Calculated properties

## kesterite-type Cu$_2$ZnSnS$_4$, Nb-on-Sn substitution (Nb$_{\mathrm{Sn}}$), sublattice concentration 1/4
GGA-PBE results
substitution energy: -0.65 eV

## ZnSnN$_2$ (11$\bar{2}$0) (P3m1), slab thickness = 5.1 Å
r²SCAN results
electron affinity: 5.12 eV

## LiBO2 (I-42d), (110) surface, 8.9 Å film
HSE06@PBE results
computed band gap: 7.09 eV
measured: bulk LiBO2 (P21/c): optical gap = 7.56 eV (vacuum-UV transmission cutoff)

## ScInAl$_2$O$_6$ (Cm)
r²SCAN results
computed band gap: 3.85 eV

## ScAlN$_2$, (11$\bar{2}$0) slab, t$_{film}$ ≈ 9 Å, surface ∥ parent {110}_cubic, outermost Al → In
HSE results
electron affinity: 2.89 eV

## Be$_3$CS (P3m1), at a (0001) biaxial strain of -1.2%, indices referred to the ordered structure's axes
PBE+D3(BJ) results
computed widest gap near the Fermi level: 1.379 eV
computed gap between filled and empty levels: 1.379 eV

## Nb$_3$Co$_5$Ni$_3$ (Cm)
MACE-MPA-0 (machine-learned potential) results
shear modulus (Hill average): 97.96 GPa
Young's modulus (Hill average): 256.1 GPa
highest zone-centre vibration of the computed cell: 236.4 cm⁻¹
energy of mixing from Nb3Co8 and Nb3Ni8 in the C2/m structure: -0.976 meV/atom

## Sc2InGaO6 (R3)
r²SCAN results
volume: 11.4 Å³/atom

## PtCuAl$_3$ (11$\bar{2}$0) (P3m1), slab thickness = 4.2 Å
GGA-PBE results
work function: 4.62 eV

## β-Ge3N4 (P63/m), neutral N vacancy (site 2 of 2), 28-atom cell
WC results
remark: doubtful
net spin moment of the cell: 0.489 μB
largest spin moment on one atom: 0.081 μB

## sphalerite-type CdSe (110), slab thickness = 6.6 Å
GGA-PBE results
electron affinity: 4.21 eV
measured: CdSe (hexagonal, P63mc): electron affinity = 4.95 eV

## NiCu (110) (C2/m), slab thickness = 7.1 Å
r²SCAN results
computed band gap: 0.00 eV